Computed values

FeMgLiO3 [Imm2, #44], uniaxial strain ε = +1.5% along [001] by GGA-PBEsol (remark: doubtful: it relaxed to a cell whose proportions differ from the given one's by over 8%) => hole effective mass m_h* harmonically averaged over directions 1.549 mₑ, maximum local spin moment 3.808 μB, energy relative to the unstrained structure 1.151 meV/atom, uniaxial tensile stress (negative in compression) 3.024 GPa
Sn2TaZrTe8 [P2/m, #10] by r2SCAN+D3(BJ) => volumetric mass density 6.697 g/cm^3, average nearest-neighbor distance ⟨d_NN⟩ 2.862 Å, lattice parameter a 9.804 Å, lattice constant b 3.882 Å, lattice parameter c 10.02 Å, lattice parameter β (conventional cell) 95.71 degrees
CdO [Fm-3m], -1.6% biaxial strain in the (001) plane by WC => calculated band gap E_g 0.00 eV; vs measured: CdO (Fm-3m): optical gap = 2.3 eV (undoped)
V2Co3 [Cmcm] by PBEsol+SOC => DOS near E_F (about ±0.2 eV) 1.131 states/eV per atom
Co2RhSc3 [I4/mmm, #139], I4/mmm ordering, 67% unlike pairs by GGA-PBEsol => calculated band gap E_g 0.00 eV
ZrNiGeAs [P4/nmm, #129] by r²SCAN => net spin moment 0.09 Bohr magnetons per atom
NbSeTe [P1, #1] by rev-vdW-DF2 => volumetric mass density 6.885 g/cm^3, average nearest-neighbor distance ⟨d_NN⟩ 2.664 Å, lattice parameter a 7.113 Å, lattice constant b 7.114 Å, lattice parameter c 7.448 Å, mean bond length between the Nb site and its 8 nearest neighbours 2.894 Å
YbBr2 [P-3m1, #164] by HSE06+D3 => average nearest-neighbor distance ⟨d_NN⟩ 2.872 Å, lattice parameter a 4.206 Å, lattice parameter c 6.352 Å, mean bond length between the Br site and its 3 nearest neighbours 2.872 Å
Cd4OS3 [Pmn21, #31] by TM => calculated band gap E_g 0.77 eV
PdSr3La [I4mm, #107] by HSE => formation energy per atom -0.24 eV atom⁻¹
Mo5Ge3 [I4/mcm, #140], uniaxial strain ε = -0.75% along [001] by r²SCAN => DOS near E_F (about ±0.4 eV) 0.624 states/eV per atom, energy relative to the unstrained structure 0.806 meV/atom, uniaxial tensile stress (negative in compression) -2.327 GPa
CrW3Ta2N6 [C2/m, #12] by BEEF-vdW => mean atomic volume 10.2 A^3/atom
Al2SSe2 [P-3m1] by HSE06+D3(BJ) => calculated band gap E_g 1.30 eV
Y3Sb2Te [P-3m1, #164] by HSE => formation energy per atom -1.50 eV atom⁻¹
C15 Cr2Nb, uniaxial strain ε = -1% along [110] by SevenNet-0 (machine-learned potential) => mean atomic volume 14.0 A^3/atom; vs measured: unstrained Cr2Nb (Fd-3m): volume = 14.13 Å³/atom (diffraction)
Sc2CI2 [P-3m1, #164] by HSE12s => calculated band gap E_g 0.79 eV
MoTa2O6 [P-31m, #162] by revTPSS => DOS near E_F (about ±0.2 eV) 0.463 states/eV per atom, spin polarization near the Fermi level -21.76 %, maximum local spin moment 2.276 μB
In4Nb2Ca [I4/mmm, #139] by OFR2 => formation energy per atom -0.20 eV atom⁻¹
ZnSnEu3Te5 [R3m, #160], (0001) biaxial strain, ε_∥ = +3%, ε_⊥ = 0 by r²SCAN => maximum local spin moment 6.947 μB, energy relative to the unstrained structure 15.06 meV/atom, avg. in-plane stress (+ = tension) 2.330 GPa
CsKGe2Bi2 [P3m1] by r²SCAN => volumetric mass density 5.581 g/cm^3, average nearest-neighbor distance ⟨d_NN⟩ 3.083 Å, lattice parameter a 4.318 Å, lattice parameter c 13.55 Å, mean bond length between the Bi site and its 3 nearest neighbours 2.836 Å
BiGd2O2 [I4/mmm, #139], (001)-plane biaxial strain: +2% by GGA-PBEsol => DOS near E_F (about ±0.2 eV) 0.146 states/eV per atom, spin polarization near the Fermi level -9.61 %, maximum local spin moment 6.836 μB, energy relative to the unstrained structure 8.310 meV/atom, avg. in-plane stress (+ = tension) 3.193 GPa
NiRbF3 [Pm-3m, #221], lattice fixed to that of KNiF3 by GGA-PBEsol => net spin moment 0.00 Bohr magnetons per atom; vs measured: unstrained NiRbF3 (6H hexagonal perovskite, P63/mmc): saturation moment per atom = 0.152 μB (4.2 K)
Ga3NAs2 [I-4m2, #119], (001)-plane biaxial strain: +1.6% by GGA-PBEsol => energy relative to the unstrained structure 4.072 meV/atom, avg. in-plane stress (+ = tension) 2.207 GPa
Mg2SiGeO6 [P1], -1.5% uniaxial strain along [001] by r²SCAN => electron effective mass 0.44 mₑ